Computed values

Compound	Symmetry	Theory	V/N [A^3/atom]	experiment
monoclinic SrCaU$_{2}$O$_{8}$	P2/m	MACE-MPA-0 (machine-learned potential)	13.6	-
cubic MgGa$_{3}$	Pm$\bar{3}$m	GGA-PBEsol	17.7	-
IrGe	P213	SevenNet-0 (machine-learned potential)	14.9	IrGe (Pnma): volume 15.37 Å³/atom (diffraction)
KInTe2	I4/mcm	LDA	31.2	volume 33.78 Å³/atom (296 K, diffraction)